r²SCAN predicts that F2 La1 Lu1 S2 (#12) has a hole effective mass m_h* harmonically averaged over directions of 0.589 m₀ and a highest Gamma-point phonon wavenumber of the calculated cell of 389.4 1/cm.
GGA-PBEsol predicts that Fe5 Si1 (#65) (remark: doubtful: it relaxed to a cell whose proportions differ from the given one's by over 8%; without LO-TO splitting) has an ω_max(Γ) of 356 1/cm.
MACE-MPA-0 (machine-learned potential) gives C4 Ta1 Ti3 (#221) (remark: without LO-TO splitting) an ω_max(Γ) of 599 1/cm.
GGA-PBEsol predicts that Al1 Ga1 P3 Tl1 (#156) has a hole effective mass m_h* harmonically averaged over directions of 0.146 m₀, a Hill shear modulus of 39.49 GPa, a Young's modulus (Voigt–Reuss–Hill average) of 100.5 GPa, an elastic stiffness c11 of 131.9 GPa and an elastic stiffness c12 of 45.96 GPa.
r²SCAN predicts that ordered HgS0.25Te0.75 (#160) has a ρ_calc of 7.642 g/cm³, an average nearest-neighbour interatomic distance of 2.739 Å, an a-axis lattice constant of 4.540 Å, a cell parameter along the c axis of 44.45 Å and a Hg-site bond length averaged over the 4 nearest neighbours of 2.783 Å.
GGA-PBEsol gives Co1 Ru1 Sc2 (#123) an atomic volume of 15.2 Å³ per atom.
rVV10 predicts that Se6 Sn1 Ta1 Ti1 (#156) has an atomic volume of 24.2 Å³ per atom.
GGA-PBEsol gives Lu2RuNi3 (R-3m) (-3.6% biaxial strain in the (10-10) plane, other dimensions held) a lowest Γ-point phonon frequency excluding acoustic modes (imaginary reported as negative) of 117.0 1/cm.
PET-OMAD-S (machine-learned potential) gives CdZnSSe (Pm) an atomic volume of 23.4 Å³ per atom.
PET-OMat-S (machine-learned potential) predicts that Hg4 S1 Se2 Te1 (#160) (in the Cd4SSe2Te lattice) has a lowest Γ-point phonon frequency excluding acoustic modes (imaginary reported as negative) of 13.74 1/cm.
HSE gives Cl4 K1 Na2 Tl1 (#10) a formation energy from the elements of -1.74 eV atom⁻¹.
r²SCAN predicts that Ag2 Ca1 S2 Se2 Si1 (#5) has a hole effective mass m_h* harmonically averaged over directions of 0.376 m₀, a highest Gamma-point phonon wavenumber of the calculated cell of 507.9 1/cm and a mixing enthalpy with respect to I222 CaAg2SiSe4 and I222 CaAg2SiS4 of 5.206 meV/atom.
HSE gives Al1 B1 Ga2 Sb4 (#156) a lowest Γ-point phonon frequency excluding acoustic modes (imaginary reported as negative) of 40.33 1/cm.
rVV10 predicts that Hf2 Pb1 Se8 Zr1 (#156) has a formation energy from the elements of -0.96 eV atom⁻¹.
PET-MAD-S 1.6 (machine-learned potential) gives Au2 Sb1 Sc1 (#139) an atomic volume of 19.7 Å³ per atom.
PET-OMat-S (machine-learned potential) gives ordered Mg0.5Zn0.5Te (#115) an atomic volume of 32.0 Å³ per atom.
r²SCAN+SOC gives Cu1 Pd1 Ti6 (#200) a formation energy from the elements of -0.20 eV atom⁻¹.
GGA-PBEsol predicts that Br3 Ca3 P1 (#221) (-0.5% uniaxial strain parallel to [001]) has a lowest Γ-point phonon frequency excluding acoustic modes (imaginary reported as negative) of 36.42 1/cm, an average electronic part of the relative permittivity of 5.206 and a static refractive index n(0) averaged over directions of 2.282.
HSE gives Bi1 Li1 Zr1 (#129) (remark: without LO-TO splitting) an ω_max(Γ) of 290 1/cm.
GGA-PBEsol gives strontium zincate (#152) a calculated E_g^dir of 2.274 eV. Experimentally, SrZnO2 (Pnma) has a band gap of 3.95 eV (nanostructure, optical absorption edge).
HSE12s predicts that Cu1 In1 Zr1 (#186) has a density of states within about 0.2 eV of the Fermi energy of 0.243 states/eV per atom.
r²SCAN predicts that F4 In1 Lu1 (#15) (remark: without LO-TO splitting) has an ω_max(Γ) of 550 1/cm.
GGA-PBEsol gives Mg6 S5 (#12) a hole effective mass m_h* harmonically averaged over directions of 0.583 m₀, a Hill shear modulus of 47.01 GPa, a Young's modulus (Voigt–Reuss–Hill average) of 114.1 GPa, a Hill-averaged Poisson ratio of 0.214 and a polycrystalline P-wave velocity of 7.155 km/s.
WC gives Al2 B1 Ga1 Sb4 (#25) a formation energy from the elements of 0.08 eV atom⁻¹.
GGA-PBEsol gives ordered BaS0.5Te0.5 (#123) (remark: without LO-TO splitting) an ω_max(Γ) of 135 1/cm.
LDA gives Au1 Pt1 Ru1 V1 (#47) a net spin moment of 0.11 Bohr magnetons per atom.
PET-OMAD-S (machine-learned potential) gives Ba4 O3 Te1 (#221) a Debye temperature from elastic constants of 252.8 K.
MS0 gives In2Al4AsPSb4 (Cm) a mixing enthalpy with respect to P3m1 InAl2PSb2 and P3m1 InAl2AsSb2 of -0.387 meV/atom.
HSE gives Ni3 Si2 Zn1 (#191) (remark: doubtful: it includes the strain energy of another functional's geometry) a formation energy from the elements of -0.44 eV atom⁻¹.
r²SCAN gives Ga1 Ir2 Ti1 (#225) (in the MnIr2Ga lattice) a calculated energy gap of 0.00 eV.
GGA-PBEsol predicts that F2 H1 Na3 (#71) (-1.6% uniaxial strain parallel to [001]) has a lowest Γ-point phonon frequency excluding acoustic modes (imaginary reported as negative) of 154.9 1/cm, an average electronic part of the relative permittivity of 2.232 and a static refractive index n(0) averaged over directions of 1.494.
r²SCAN gives B1 In3 N2 P2 (#115) a density of states within about 0.2 eV of the Fermi energy of 0.094 states/eV per atom, a Hill shear modulus of 53.88 GPa, a Young's modulus (Voigt–Reuss–Hill average) of 140.2 GPa, an elastic stiffness c11 of 189.2 GPa, an elastic stiffness c12 of 60.24 GPa and an elastic stiffness c13 of 92.83 GPa.